| crystal | space group | system | method | remark | V/N [Å³/atom] | measured |
|---|---|---|---|---|---|---|
| Ag5BrI4 | I4/mmm | - | AM05 | - | 27.1 | - |
| TaRuIrCo | Pmmm, No. 47 | - | LDA | - | 13.3 | - |
| BaSr2ZrAl2O9 | P-3m1, No. 164 | under biaxial strain of -0.5% in the (0001) plane | HSE06 | - | 12.2 | - |
| CaGa2S2Se2 | Cccm | - | HSE06 | - | 23.9 | - |
| Cu3WAs2 | P-4m2 | - | PBEsol | - | 14.4 | - |
| VPd3Au2 | Cmmm, No. 65 | - | SevenNet-l3i5 (machine-learned potential) | not the ground state | 16.1 | - |
| Mo2InSn3 | Fmm2 | - | PBEsol | - | 20.4 | - |
| WZ AlAs | - | - | GFN1-xTB (tight binding) | - | 21.7 | AlAs (F-43m): volume = 22.67 Å³/atom (diffraction) |
| SrAl2O4 | Pnma | at 5 GPa | HSE06 | - | 9.8 | SrAl2O4 (P21) at ambient pressure: volume = 13.71 Å³/atom (diffraction) |
| ordered Hf0.5Zr0.5SeTe | C2/m, No. 12 | under biaxial strain of -2.4% in the (100) plane | HSE06+D3(BJ) | - | 25.2 | - |
| La3FeBi | R3m | - | r²SCAN | - | 29.3 | - |
| FrNaSe | P4/nmm | - | PET-MAD-S 1.6 (machine-learned potential) | - | 34.6 | - |
| ordered Hf0.75Zr0.25C | Pmmm, No. 47 | - | PET-OMAD-S (machine-learned potential) | - | 12.4 | - |
| NaO2Cl | C2/c, No. 15 | uniaxially strained by +1% along [001] | MACE-MPA-0 (machine-learned potential) | - | 16.0 | - |
| Ti2N | R-3m | - | PET-OMat-S (machine-learned potential) | - | 12.6 | Ti2N (I41/amd): volume = 12.58 Å³/atom (diffraction) |
| zinc-blende CdS | F-43m | +3% biaxial strain in the (111) plane | WC | - | 25.7 | unstrained CdS (F-43m): volume = 24.81 Å³/atom (diffraction) |
| Cd9InSb2 | P-3m1, No. 164 | - | SOGGA11 | - | 25.7 | - |
| AuCuAl | P3m1, No. 156 | - | MACE-MPA-0 (machine-learned potential) | - | 15.0 | - |
| ordered GeS0.2Se0.2Te0.6 | Cm, No. 8 | under biaxial strain of +1% in the (001) plane | HSE06 | - | 25.8 | - |
| rhombohedral Al4C3 | - | - | r²SCAN0 | - | 11.3 | volume = 11.42 Å³/atom (diffraction) |
| ZnGeN2 | I-42d, No. 122 | - | PBEsol | - | 11.3 | ZnGeN2 (Pna21): volume = 11.40 Å³/atom (diffraction) |
| LiFeSn2O6 | R3 | - | PBEsol | not the ground state | 11.2 | - |
| ordered Mg0.5Cd0.5S0.5Se0.5 | P3m1, No. 156 | - | HSE06 | - | 25.8 | - |
| HgZn2SeTe2 | Imm2, No. 44 | - | MACE-MPA-0 (machine-learned potential) | - | 30.0 | - |
| gamma-InSe | R3m | -1% biaxial strain in the (0001) plane | rev-vdW-DF2 | - | 29.5 | - |
| ordered Cd0.75Hg0.25Se | R3m, No. 160 | - | PBEsol | - | 28.3 | - |
| wurtzite GaAs | - | - | LDA | - | 22.3 | GaAs (F-43m): volume = 22.59 Å³/atom (diffraction) |
| Sc4Co | I4/m, No. 87 | under biaxial strain of +0.5% in the (100) plane | HSE06 | - | 21.0 | - |
| BaSiF6 | Fm-3m, No. 225 | - | PBEsol+D3 | - | 19.4 | BaSiF6 (R-3m): volume = 13.08 Å³/atom (diffraction) |
| NaBaAgVSe4 | I-4, No. 82 | - | r²SCAN+rVV10 | - | 26.9 | - |
| Zr2O | P-3m1, No. 164 | - | MACE-MPA-0 (machine-learned potential) | - | 16.1 | - |
| HfIr2Zn | P4/mmm | - | PBEsol | - | 15.1 | - |